Computed values

PBE+D3(BJ) predicts that thallium (space group P6_3/mmc) (under 4.5 GPa pressure) has a computed band gap of 0.00 eV. As measured, Tl (P63/mmc) at ambient pressure has a band gap of 0 eV (a metal, no gap).

GGA-PBE predicts that B2 ScRu (space group Pm-3m) (at 4 GPa) has a computed band gap of 0.00 eV.

GGA-PBEsol gives NiAl6 (space group R-3m) (-3.6% biaxial strain in the (0001) plane) a computed band gap of 0.00 eV.

GGA-PBEsol gives Cu4GeSiO8 (space group P3m1) a computed band gap of 0.00 eV.

HSE06@PBE predicts that Ba2ZrSnO6 (space group Fm-3m) (+1.5% [111] uniaxial strain) has a computed band gap of 5.46 eV. Experiment gives unstrained BaZr0.5Sn0.5O3 (alloy, Pm-3m) a band gap of 4.2 eV (UV-vis diffuse reflectance at room temperature).

GGA-PBEsol gives KZn4As3 (space group P4/mmm) a computed band gap of 0.00 eV.

PBE0@PBE gives Ba2PbO4 (space group Pbam) (on the lattice of Sr2PbO4) a computed band gap of 3.41 eV. In the lab, unstrained Ba2PbO4 (tetragonal, I4/mmm) shows a band gap of 1.7 eV (powder).

MS2 predicts that Cd2SSe (space group R-3m) (remark: doubtful: so small a gap may close between the k-points) has a computed band gap of 0.09 eV.

GGA-PBEsol predicts that Ca3Au8 (space group Im-3m) (under 1.5 GPa pressure) has a computed band gap of 0.00 eV.

GGA-PBEsol predicts that Ga4P2AsSb (space group Cm) (remark: doubtful: the gap is so narrow that the bands may be crossed or inverted) has a computed band gap of 0.05 eV.

PW91 gives Pb2SnTiO6 (space group Amm2) a computed band gap of 1.73 eV.

GW (G0W0 from PBE) gives tausonite (strontium titanate) (biaxially strained by +1.5% in the (111) plane) a computed band gap of 3.14 eV. When unstrained SrTiO3 (Pm-3m) is measured, the band gap is 3.2 eV (powder, photoelectrochemical photocurrent spectrum).

GGA-PBEsol predicts that ScAuSi (space group P-6m2) (biaxially strained by -1.5% in the (0001) plane) has a computed band gap of 0.00 eV.

HSE06@PBE gives WMoS2Te2 (space group P3m1) a computed band gap of 0.65 eV.

DFT-LDA predicts that MgZnO2 (space group R-3m) (+3% [11-20] uniaxial strain) has a computed band gap of 2.35 eV. When Mg0.5Zn0.5O (alloy) is measured, the band gap is 4.5 eV (film).

r2SCAN meta-GGA gives HfZrNb2Si8 (space group Imm2) a computed band gap of 0.00 eV.

r2SCAN meta-GGA gives Pb2FeNbO6 (space group Pmm2) (↑↓↑↓ spin stacking of (010) planes) a computed band gap of 0.00 eV. As measured, PbFe0.5Nb0.5O3 (perovskite, Cm) has a band gap of 2.55 eV (powder, UV-Vis spectroscopy).

HSE06@PBE predicts that InGa2AlO6 (space group R3) has a computed band gap of 4.00 eV.

rev-vdW-DF2 gives Sn7ZnO8 (space group Cm) (+2% [100] uniaxial strain) a computed band gap of 0.48 eV.

HSE06@PBE gives WMoSe4 (space group P-6m2) (-1% biaxial strain in the (0001) plane) a computed band gap of 1.36 eV. Experiment gives Mo0.5W0.5Se2 (monolayer, P63/mmc) an optical gap of 1.57 eV (monolayer, 300 K, photoluminescence).

HSE06 hybrid DFT gives CsCuO2 (space group Cmcm) (biaxially strained by +1.5% in the (001) plane) a computed band gap of 2.98 eV.

HSE06@PBE predicts that NaLiSbNbS6 (space group R3) (+4.5% axial strain along [0001] at fixed cross-section) has a computed band gap of 1.34 eV.

HSE06@PBE gives paraelectric lithium niobate (space group R-3c) a computed band gap of 4.55 eV. In the lab, LiNbO3 (R3c) shows a band gap of 4.0 eV (approximate value).

HSE06@PBE gives CdZn2SSe2 (space group P3m1) (at 1 GPa) a computed band gap of 2.28 eV.